First-principles data

- Au₄Cu₃Hg (I4/mmm), lattice parameters set to Au₄Cu₃Zn values: MACE-MPA-0 (machine-learned potential) elastic stiffness constant C44 64.23 GPa, ν (Hill average) 0.430, longitudinal sound speed in the polycrystalline material 3.546 km s⁻¹, polycrystalline shear wave velocity 1.242 km s⁻¹, Θ_D (elastic) 169.1 K
- Co₂PdPt₄ (I4mm): MACE-MPA-0 (machine-learned potential) elastic stiffness constant C44 95.33 GPa, ν (Hill average) 0.342, longitudinal sound speed in the polycrystalline material 4.576 km s⁻¹, polycrystalline shear wave velocity 2.244 km s⁻¹, Θ_D (elastic) 308.1 K
- B₆ScTi₂ (P6/mmm), lattice parameters set to ScV₂B₆ values: SevenNet-l3i5 (machine-learned potential) elastic stiffness constant C44 220.9 GPa, ν (Hill average) 0.207, longitudinal sound speed in the polycrystalline material 11.02 km s⁻¹, polycrystalline shear wave velocity 6.692 km s⁻¹, Θ_D (elastic) 1081 K
- Y4Rh3Pt (P4/mmm): PET-MAD-S 1.6 (machine-learned potential) elastic stiffness constant C44 36.69 GPa, ν (Hill average) 0.336, longitudinal sound speed in the polycrystalline material 4.140 km s⁻¹, polycrystalline shear wave velocity 2.057 km s⁻¹, Θ_D (elastic) 252.2 K
- platinum(IV) sulfide (P6₃mc), lattice parameters set to PbS₂ values: rev-vdW-DF2 elastic stiffness constant C44 8.72 GPa
- ordered Mg₀.₅Hg₀.₅PbAs₂ (I4̄), lattice parameters set to MgHgSn₂As₄ values: GAM elastic stiffness constant C44 25.57 GPa, ν (Hill average) 0.322, longitudinal sound speed in the polycrystalline material 3.291 km s⁻¹, polycrystalline shear wave velocity 1.686 km s⁻¹, Θ_D (elastic) 180.1 K
- Cr5W2 (I4/mmm): PET-OMat-S (machine-learned potential) elastic stiffness constant C44 91.07 GPa, ν (Hill average) 0.285, longitudinal sound speed in the polycrystalline material 5.579 km s⁻¹, polycrystalline shear wave velocity 3.059 km s⁻¹, Θ_D (elastic) 431.3 K
- MgZn3S2Te2 (R3m): PET-MAD-S 1.6 (machine-learned potential) elastic stiffness constant C44 16.02 GPa, ν (Hill average) 0.315, longitudinal sound speed in the polycrystalline material 4.283 km s⁻¹, polycrystalline shear wave velocity 2.227 km s⁻¹, Θ_D (elastic) 254.2 K
- C₂MoNb (P6̄m2): MACE-MPA-0 (machine-learned potential) elastic stiffness constant C44 75.68 GPa, ν (Hill average) 0.361, longitudinal sound speed in the polycrystalline material 8.039 km s⁻¹, polycrystalline shear wave velocity 3.748 km s⁻¹, Θ_D (elastic) 565.3 K
- BiGeLiTe₃ (P3m1): GAM elastic stiffness constant C44 -7.69 GPa
- Ca₆Cr₂O (Fm3̄m): PBEsol (remark: not the ground state) elastic stiffness constant C44 25.63 GPa, maximum spin magnetic moment on a single atom 4.426 μ_B, ν (Hill average) 0.289, longitudinal sound speed in the polycrystalline material 4.669 km s⁻¹, polycrystalline shear wave velocity 2.546 km s⁻¹, Θ_D (elastic) 281.8 K
- Sb2Se3 (P-3m1): PBEsol+D3(BJ) elastic stiffness constant C44 22.67 GPa, ν (Hill average) 0.315
- O₆Sc₂Sr₃ (I4/mmm): rigid-ion Morse (force field) elastic stiffness constant C44 33.13 GPa, ν (Hill average) 0.312, longitudinal sound speed in the polycrystalline material 6.157 km s⁻¹, polycrystalline shear wave velocity 3.220 km s⁻¹, Θ_D (elastic) 430.4 K
- Fr₂H₆Zr (P3̄m1): PET-MAD-S 1.6+D3(BJ) (machine-learned potential) elastic stiffness constant C44 10.01 GPa, ν (Hill average) 0.273, longitudinal sound speed in the polycrystalline material 2.311 km s⁻¹, polycrystalline shear wave velocity 1.292 km s⁻¹, Θ_D (elastic) 156.8 K
- AgBiSe₂ (P4̄2₁m): PET-OMat-S+D3(BJ) (machine-learned potential) elastic stiffness constant C44 17.34 GPa, ν (Hill average) 0.312, longitudinal sound speed in the polycrystalline material 2.970 km s⁻¹, polycrystalline shear wave velocity 1.552 km s⁻¹, Θ_D (elastic) 175.0 K; vs experimental value: AgBiSe2 (alloy, Fm-3m): longitudinal speed of sound 2.889 km/s (ultrasonic measurement), transverse speed of sound 1.459 km/s (ultrasonic measurement)
- MgPb₂Se₅Sn₂ (R3m): PET-OMat-S (machine-learned potential) elastic stiffness constant C44 35.36 GPa, ν (Hill average) 0.290, longitudinal sound speed in the polycrystalline material 3.456 km s⁻¹, polycrystalline shear wave velocity 1.879 km s⁻¹, Θ_D (elastic) 207.2 K
- Ag₂Ba₂O₂Se₂Zn (I4/mmm): SevenNet-0+D3(BJ) (machine-learned potential) elastic stiffness constant C44 30.22 GPa, ν (Hill average) 0.310, longitudinal sound speed in the polycrystalline material 3.823 km s⁻¹, polycrystalline shear wave velocity 2.006 km s⁻¹, Θ_D (elastic) 246.7 K
- Bi₂Cs₂La₂S (I4/mmm): PET-MAD-S 1.6 (machine-learned potential) elastic stiffness constant C44 5.92 GPa, ν (Hill average) 0.271, longitudinal sound speed in the polycrystalline material 2.680 km s⁻¹, polycrystalline shear wave velocity 1.502 km s⁻¹, Θ_D (elastic) 140.7 K
- BeMnS₄Zn₂ (I4̄2m): PET-OMat-S (machine-learned potential) elastic stiffness constant C44 44.04 GPa, ν (Hill average) 0.298, longitudinal sound speed in the polycrystalline material 5.692 km s⁻¹, polycrystalline shear wave velocity 3.052 km s⁻¹, Θ_D (elastic) 380.9 K
- Rh₂YZn₃ (P6/mmm): PET-OMAD-S (machine-learned potential) elastic stiffness constant C44 61.47 GPa, ν (Hill average) 0.326, longitudinal sound speed in the polycrystalline material 4.858 km s⁻¹, polycrystalline shear wave velocity 2.469 km s⁻¹, Θ_D (elastic) 326.2 K
- Al₅RuTi₄ (P4/mmm): PET-MAD-S 1.6 (machine-learned potential) elastic stiffness constant C44 102.0 GPa, ν (Hill average) 0.246, longitudinal sound speed in the polycrystalline material 6.930 km s⁻¹, polycrystalline shear wave velocity 4.021 km s⁻¹, Θ_D (elastic) 530.7 K
- CHfNV (R3m): PET-MAD-S 1.6 (machine-learned potential) elastic stiffness constant C44 184.0 GPa, ν (Hill average) 0.237, longitudinal sound speed in the polycrystalline material 6.787 km s⁻¹, polycrystalline shear wave velocity 3.983 km s⁻¹, Θ_D (elastic) 602.0 K
- As₂NiSrV (I4̄m2): MACE-MPA-0 (machine-learned potential) elastic stiffness constant C44 23.63 GPa, ν (Hill average) 0.300, longitudinal sound speed in the polycrystalline material 4.091 km s⁻¹, polycrystalline shear wave velocity 2.188 km s⁻¹, Θ_D (elastic) 268.2 K
- ordered Hg₀.₂₅Cd₀.₇₅S₀.₇₅Te₀.₂₅ (R3m): r2SCAN elastic stiffness constant C44 12.77 GPa, ν (Hill average) 0.372, longitudinal sound speed in the polycrystalline material 3.604 km s⁻¹, polycrystalline shear wave velocity 1.628 km s⁻¹, Θ_D (elastic) 180.4 K